First-principles data

α-Si3N4 (P31c), S substituting for N (site 4 of 4), 1 in 16 / DFT-PBE (remark: doubtful: the moment doesn't fit the electron count, so bands are partly filled on this k-mesh) / calculated largest energy gap near the Fermi level 3.937 eV / calculated energy of the lowest unoccupied state relative to the highest occupied state 0.000 eV; vs experiment: undoped Si3N4 (P31c): optical gap = 5.6 eV (powder, diffuse reflectance edge)
Ga2AlSb3 (Cm) / DFT-r2SCAN / calculated largest energy gap near the Fermi level 0.862 eV / calculated energy of the lowest unoccupied state relative to the highest occupied state 0.862 eV
BaZnAsF (P4/nmm), neutral zinc vacancy (VZn), 32-atom host supercell / DFT-r2SCAN (remark: doubtful: the moment doesn't fit the electron count, so bands are partly filled on this k-mesh) / calculated largest energy gap near the Fermi level 0.800 eV / calculated energy of the lowest unoccupied state relative to the highest occupied state 0.000 eV
InGaO3 (R32) / DFT-PBEsol / calculated largest energy gap near the Fermi level 1.624 eV / calculated energy of the lowest unoccupied state relative to the highest occupied state 1.624 eV; vs experiment: InGaO3 (β-Ga2O3 type, C2/m): band gap = 3.3 eV (approximate)
PbSiC2 (P3m1) / WC / calculated largest energy gap near the Fermi level 0.279 eV / calculated energy of the lowest unoccupied state relative to the highest occupied state 0.279 eV
ordered Ge0.375Si0.625 (P3m1), neutral germanium antisite on the silicon site (GeSi) (site 3 of 5), 32-atom host supercell / HSE06@PBE / calculated largest energy gap near the Fermi level 0.864 eV / calculated energy of the lowest unoccupied state relative to the highest occupied state 0.864 eV
Sr2TiGeO6 (Fm-3m), chlorine incorporated on the oxygen sublattice (ClO), 1-in-24 replacement / DFT-PBEsol / calculated largest energy gap near the Fermi level 2.494 eV / calculated energy of the lowest unoccupied state relative to the highest occupied state 0.000 eV
ordered W0.5Mo0.5Se2 (Pmmn), neutral selenium antisite on the molybdenum site (SeMo), 24-atom host supercell / r2SCAN+rVV10 (remark: doubtful: the moment doesn't fit the electron count, so bands are partly filled on this k-mesh) / calculated largest energy gap near the Fermi level 0.317 eV / calculated energy of the lowest unoccupied state relative to the highest occupied state 0.000 eV; vs experiment: W0.5Mo0.5Se2 (monolayer, P63/mmc): optical gap = 1.57 eV (monolayer, 300 K, photoluminescence)
HfSiC2 (P3m1) / DFT-r2SCAN / calculated largest energy gap near the Fermi level 1.417 eV / calculated energy of the lowest unoccupied state relative to the highest occupied state 1.417 eV
ordered Ga0.5Al0.5P0.25As0.75 (P3m1) / r2SCAN+D3(BJ) / calculated largest energy gap near the Fermi level 1.456 eV / calculated energy of the lowest unoccupied state relative to the highest occupied state 1.456 eV
ordered Ge0.3Si0.7 (P1) / RPBE / calculated largest energy gap near the Fermi level 0.593 eV / calculated energy of the lowest unoccupied state relative to the highest occupied state 0.593 eV; vs experiment: Ge0.3Si0.7 (alloy, amorphous): optical gap = 1.5 eV (film, hydrogenated (a-Si1-xGex:H))
BiSbSe2Te, iodine incorporated on the tellurium sublattice (ITe) in a sheet, x_I = 14.3% / PBE+D3 / calculated largest energy gap near the Fermi level 0.818 eV / calculated energy of the lowest unoccupied state relative to the highest occupied state 0.000 eV
In5AlN6 (R3) / DFT-PBEsol / calculated largest energy gap near the Fermi level 0.256 eV / calculated energy of the lowest unoccupied state relative to the highest occupied state 0.256 eV
SiGe (P-3m1), neutral Si-on-Ge antisite, 36-atom cell / HSEsol / calculated largest energy gap near the Fermi level 0.825 eV / calculated energy of the lowest unoccupied state relative to the highest occupied state 0.825 eV; vs experiment: Si0.5Ge0.5 (alloy, amorphous): optical gap = 1.45 eV (film, hydrogenated a-Si,Ge:H, about 50 at.% Ge, glow discharge, Tauc plot)
rock-salt PbTe, bismuth incorporated on the tellurium sublattice (BiTe), 1-in-16 replacement / DFT (LDA) / calculated largest energy gap near the Fermi level 0.389 eV / calculated energy of the lowest unoccupied state relative to the highest occupied state 0.000 eV; vs experiment: undoped PbTe (rock salt, Fm-3m): band gap = 0.31 eV (300 K)
rutile TiO2 (P42/mnm), Pd substituting for Ti, 1 in 8 / LDA+U / calculated largest energy gap near the Fermi level 0.606 eV / calculated energy of the lowest unoccupied state relative to the highest occupied state 0.606 eV; vs experiment: undoped TiO2 (rutile, P42/mnm): band gap = 3.0 eV
Hf3TiO8 (I-42m), neutral H interstitial, 24-atom cell / DFT-PBEsol / calculated largest energy gap near the Fermi level 3.365 eV / calculated energy of the lowest unoccupied state relative to the highest occupied state 0.015 eV
LiF (Fm-3m), Ag substituting for Li, 1 in 16 / HSE06@PBE / calculated largest energy gap near the Fermi level 6.150 eV / calculated energy of the lowest unoccupied state relative to the highest occupied state 6.150 eV; vs experiment: undoped LiF (Fm-3m): band gap = 13.7 eV (single crystal, direct)
BCT-ZnO, neutral oxygen interstitial (O_i), 32-atom host supercell / DFT-PBEsol / calculated largest energy gap near the Fermi level 0.988 eV / calculated energy of the lowest unoccupied state relative to the highest occupied state 0.988 eV; vs experiment: undoped ZnO (hexagonal, P63mc): band gap = 3.3 eV
In3GaAl2P6 (P-4m2) / r2SCAN+D3(BJ) / calculated largest energy gap near the Fermi level 1.724 eV / calculated energy of the lowest unoccupied state relative to the highest occupied state 1.724 eV
GaAlO3 (P1), neutral Ga vacancy (6-fold site), 30-atom cell / DFT (LDA) / calculated largest energy gap near the Fermi level 3.055 eV / calculated energy of the lowest unoccupied state relative to the highest occupied state 0.000 eV; vs experiment: GaAlO3 (alloy, R-3c): band gap = 6.45 eV (film, XPS energy-loss onset)
ordered W0.5Mo0.5S0.5Se1.5 (P3m1) / GLLB-SC / calculated largest energy gap near the Fermi level 1.162 eV / calculated energy of the lowest unoccupied state relative to the highest occupied state 1.162 eV
SiO2 (P1) / HSE06@PBE / calculated largest energy gap near the Fermi level 7.535 eV / calculated energy of the lowest unoccupied state relative to the highest occupied state 7.535 eV; vs experiment: SiO2 (amorphous, fused silica): band gap = 9.0 eV (298 K)
WMoS4, V substituting for W in a sheet, 1 in 6 / DFT-HSE06 (remark: doubtful) / calculated largest energy gap near the Fermi level 1.368 eV / total magnetic moment per cell 1 μB
ordered Sn0.5Ge0.5O2 (Cmmm) / DFT-PBE / calculated largest energy gap near the Fermi level 1.011 eV / calculated energy of the lowest unoccupied state relative to the highest occupied state 1.011 eV
ZnCr2O4 (I4_1/amd), hydrogen incorporated on the oxygen sublattice (HO), 1-in-16 replacement / DFT-PBE / calculated largest energy gap near the Fermi level 0.418 eV / calculated energy of the lowest unoccupied state relative to the highest occupied state 0.308 eV
PbSi4C5 (R3m), neutral lead antisite on the silicon site (PbSi) (site 4 of 4), 30-atom host supercell / DFT-HSE06 / calculated largest energy gap near the Fermi level 1.066 eV / calculated energy of the lowest unoccupied state relative to the highest occupied state 1.066 eV
TiSiO4 (P2), antimony incorporated on the titanium sublattice (SbTi) (site 2 of 2), 1-in-6 replacement / r2SCAN0 (remark: doubtful) / calculated largest energy gap near the Fermi level 3.009 eV
ordered YSc0.5Ga0.5N2 (R3m), barium incorporated on the yttrium sublattice (BaY) (site 2 of 2), 1-in-8 replacement / DFT-PBE / calculated largest energy gap near the Fermi level 0.575 eV / calculated energy of the lowest unoccupied state relative to the highest occupied state 0.000 eV
InOBr (Pmmn) / r2SCAN+D3(BJ) / calculated largest energy gap near the Fermi level 2.731 eV / calculated energy of the lowest unoccupied state relative to the highest occupied state 2.731 eV
ordered YSc0.5Al0.5N2 (R-3m) / DFT-r2SCAN / calculated largest energy gap near the Fermi level 0.602 eV / calculated energy of the lowest unoccupied state relative to the highest occupied state 0.602 eV
ordered Ga0.5Al0.5N (Pm) / PBE+D3(BJ) / calculated largest energy gap near the Fermi level 3.052 eV / calculated energy of the lowest unoccupied state relative to the highest occupied state 3.052 eV